Computed values

[r²SCAN+rVV10] Br6Cs2GaIn (Fm-3m): enthalpy of formation = -1.4 eV per atom
[DFT-r2SCAN] AlF6LiTl (P-31c): V/N = 12 Å3/atom
[DFT-r2SCAN] Cu3MnS4 (P-43m): magnetic moment per atom = 0.0 μB per atom
[HSEsol] Ba2O6SrW (C2): V/N = 20 Å3/atom
[DFT-PBE] CaMg2 (P63/mmc): V/N = 28 Å3/atom; vs measured: volume = 28.74 Å³/atom (293 K, diffraction)
[an optimally tuned hybrid with PBEsol's permittivity] Nd2O3 (neodymium sesquioxide) (P-3m1), permittivity: PBEsol (remark: 4f levels left out): calculated band gap = 5.8 eV; vs measured: band gap = 4.6 eV
[DFT-r2SCAN] BiNiZr (F-43m): magnetic moment per atom = 0.0 μB per atom
[DFT-r2SCAN] LuP3O9 (lutetium metaphosphate) (R32): r2SCAN electronic dielectric constant = 2.03